Calculated properties

Compound, Symmetry, System, experiment, Theory, Remark, Highest phonon wavenumber at q = 0 (without LO–TO splitting) [cm-1]
InGa3As4, "P-4m2, no. 115", fixed InGa3P4 cell, -, PBEsol, without LO-TO splitting, 297
Ga2AlAs2Sb, "I-4m2, no. 119", -, -, PET-MAD-S 1.6 (machine-learned potential), without LO-TO splitting, 361
anatase-type stannic oxide, "I4_1/amd, no. 141", -, "SnO2 (rutile, P42/mnm): highest zone-centre phonon 782 cm⁻¹ (single crystal, B2g)", PBEsol, without LO-TO splitting, 724
beta-cristobalite silicon dioxide, "I-42d, no. 122", (001) in-plane biaxial strain of +1.5%, unstrained SiO2 (P42/mnm): highest zone-centre phonon 966.2 cm⁻¹ (Raman), PBE, without LO-TO splitting, 1112